Q: What does LDA give for a (100)-oriented surface of ordered Hf0.5Ti0.5O2 (space group #119) (7.8 Å film)?
A: The surface energy γ is 1.01 J/m².

Task: estimate the PBE result for a Bi substitutional on Zr (Bi_Zr) (site 1 of 2) in ordered Hf0.25Zr0.75O2 (space group #121) (8.33% Bi).
Answer: net spin magnetisation per cell 0.998 μ_B and maximum spin magnetic moment on a single atom 0.169 μ_B

Q: What does r2SCAN+D3(BJ) give for a F substitutional on O (F_O) in romarchite (tin monoxide) (1 in 16)?
A: The DOS within ~0.4 eV of E_F is 0.075 states/eV per atom.

Task: estimate the PBEsol result for Hf2Ti2C3N (space group #166).
Answer: unit cell dimension a 3.142 Å and lattice parameter c 30.68 Å

Task: estimate the PBEsol result for zirconium disulfide (space group #14).
Answer: unit cell dimension a 6.045 Å, cell length b 6.342 Å, lattice parameter c 6.303 Å, ρ 4.327 g/cc, avg. NN distance r_NN 2.520 Å and lattice parameter β (conventional cell) 99.32 degrees
Experimentally, ZrS2 (phase not stated) has a density of 3.87 g/cm³ (hexagonal).

Q: What does PBEsol give for C16 Al2Cu?
A: The volume per atom is 14.5 Å³/atom.
As measured, it has a volume of 14.96 Å³/atom (diffraction).

Task: estimate the r2SCAN result for a (010)-oriented surface of InGaS3 (space group #8) (7.7 Å film).
Answer: CBM depth below vacuum 4.30 eV

Q: What does r2SCAN give for As substituting for Te in a sheet of MoTe2 (4.17% As) (remark: doubtful)?
A: The workfunction is 5.10 eV.

Task: estimate the PBEsol result for a (10-10)-oriented surface of PdNiSi (space group #189) (21.1 Å film).
Answer: avg. NN distance r_NN 2.341 Å, film thickness (nucleus to nucleus) 19.72 Å and smallest interatomic separation 2.266 Å

Q: What does SevenNet-0 (machine-learned potential) give for MgZn2O3 (space group #8)?
A: The volume per atom is 12.3 Å³/atom.

Task: estimate the r2SCAN+D3(BJ) result for a sheet of WMoS2Se2 (space group #6) (1 layer).
Answer: cleavage energy 0.46 J/m²

Q: What does PBEsol give for a (11-20)-oriented surface of tungsten phosphide (space group #187) (11.2 Å film)?
A: The surface energy γ is 2.64 J/m².

Q: What does PET-OMAD-S+D3(BJ) (machine-learned potential) give for Cd substituting for Ga (site 2 of 2) in GaAl2N3 (space group P3m1) (1 in 8)?
A: The substitution energy is 3.80 eV.

Task: estimate the PBEsol result for a Li substitutional on Zn (Li_Zn) in Mg5Zn (space group #10) (1 in 4).
Answer: substitution energy -0.12 eV

Task: estimate the PBEsol result for a (11-20)-oriented surface of In2NP (space group #156) (3.8 Å film).
Answer: VBM depth below vacuum 5.39 eV

Q: What does PBE give for neutral antisite Sn on the Ge sublattice (Sn_Ge) (site 2 of 6) in ordered Sn0.25Ge0.75 (space group #156) (32-atom cell)?
A: The average outward movement of the atoms coordinating the defect site is 0.109 Å and the largest displacement of a host atom is 0.114 Å.